First-principles data

With MACE-MPA-0 (machine-learned potential), we obtain for α-quartz SiO2 an average volume per atom of 13.4 A^3/atom. Experiment gives it a volume of 12.56 Å³/atom (diffraction).
With DFT-PBEsol, we obtain for monoclinic Sn5HgSe6 (tin mercury selenide) (C2/m) an average volume per atom of 25.7 A^3/atom.
With PET-MAD-S 1.6 (machine-learned potential), we obtain for orthorhombic HgZn2S2Te (Imm2) an average volume per atom of 24.2 A^3/atom.
Calculations on orthorhombic Ta6TeS3 (Amm2) with r2SCAN+D3(BJ) yield an average volume per atom of 18.8 A^3/atom.
Calculations on CdZnSiGeAs4 (I-4) with DFT-r2SCAN yield an average volume per atom of 23.3 A^3/atom.
Calculations on monoclinic LaIBr (P2_1/m) with vdW-DF-C09 yield an average volume per atom of 34.9 A^3/atom.
Calculations on monoclinic Ru2PdNiSi4 (ruthenium palladium nickel silicide) (Pm) with DFT-PBEsol yield an average volume per atom of 13.2 A^3/atom.
With MACE-MPA-0+D3(BJ) (machine-learned potential), we obtain for Hf2SnS2Se4 (Cm) an average volume per atom of 23.7 A^3/atom.
Calculations on rhombohedral In4Al2N3AsP2 (R3) with DFT-r2SCAN yield an average volume per atom of 18.6 A^3/atom.
Calculations on rhombohedral LiBaSr3Bi3O12 (R-3m) with DFT-PBEsol yield an average volume per atom of 14.7 A^3/atom.
With DFT-r2SCAN, we obtain for tetragonal Ta-W compound Ta8W (I4/mmm) an average volume per atom of 17.8 A^3/atom.
Calculations on orthorhombic Ba2Ag4SnGe3 (barium silver tin germanide) (Amm2) with DFT-PBEsol yield an average volume per atom of 23.1 A^3/atom.
With DFT-r2SCAN, we obtain for Fe2TlS2 (I4/mmm) an average volume per atom of 17.4 A^3/atom.
Calculations on triclinic Na-Ca-Ni-In compound NaCaNi4In4 (P-1) with HISS yield an average volume per atom of 19.8 A^3/atom.
Calculations on eta-AuSn4 (Ccce) with DFT-PBEsol yield an average volume per atom of 24.9 A^3/atom. In experiments on AuSn4 (Aea2), the volume is 24.84 Å³/atom (diffraction).
With DFT-HSE06, we obtain for hexagonal Sc-Pd-Al-Ga compound Sc3Pd2AlGa3 (P-6) an average volume per atom of 17.6 A^3/atom.
With DFT-r2SCAN, we obtain for TiAuIn2 (P4/mmm) an average volume per atom of 19.2 A^3/atom.
Calculations on MgTiAu4 (Cmmm) with MACE-MPA-0 (machine-learned potential) yield an average volume per atom of 17.4 A^3/atom.
Calculations on monoclinic Mn-Fe-Co-Ni compound Mn3Fe6CoNi5 (Cm) with DFT-PBEsol (remark: doubtful) yield an average volume per atom of 10.3 A^3/atom.
With DFT-PBEsol, we obtain for Co5Ni3B4 (Amm2) an average volume per atom of 8.4 A^3/atom.
Calculations on orthorhombic Y2ScN3 (yttrium scandium nitride) (Immm) with MACE-MPA-0 (machine-learned potential) yield an average volume per atom of 13.7 A^3/atom.
Calculations on tetragonal CoTi2Si2 (cobalt titanium silicide) (P4/mbm) with DFT-PBEsol yield an average volume per atom of 13.4 A^3/atom.
With DFT-r2SCAN, we obtain for hexagonal Ca-Pt-Al compound CaPt3Al2 (P6/mmm) an average volume per atom of 17.6 A^3/atom.
Calculations on hexagonal ZrSe (zirconium selenide) (P6_3/mmc) with DFT-PBEsol yield an average volume per atom of 19.3 A^3/atom.